DFT results

PET-OMat-S (machine-learned potential) gives CoTiGe (P6̄2m) (P = 2.5 GPa) a mean atomic volume of 13.6 Å^3/atom. rev-vdW-DF2 gives RuHfCl₆ (P3̄1m) a mean atomic volume of 24.6 Å^3/atom. r2SCAN+D3(BJ) gives 3R-tungsten disulfide (+1.5% uniaxial strain parallel to [11̄00]) a mean atomic volume of 18.1 Å^3/atom. When unstrained WS2 (R3m) is measured, the volume is 17.74 Å³/atom (diffraction). HSE06+D3(BJ) predicts that Sn₃TiSSe₇ (P3m1) (P = 4 GPa) has a mean atomic volume of 21.6 Å^3/atom. CHGNet 0.3.0+D3(BJ) (machine-learned potential) gives Zn₂Si₂PSb₂As (C2) (biaxially strained by +1.5% in the (001) plane) a mean atomic volume of 23.3 Å^3/atom. PBEsol predicts that Ag₂SrGeS₃Se (P1) has a mean atomic volume of 22.5 Å^3/atom. r2SCAN predicts that PbV₃C (Cmcm) (P = 8 GPa) has a mean atomic volume of 13.6 Å^3/atom. PET-OMat-S (machine-learned potential) predicts that PdTa₂Sb₃ (P4̄m2) has a mean atomic volume of 20.7 Å^3/atom.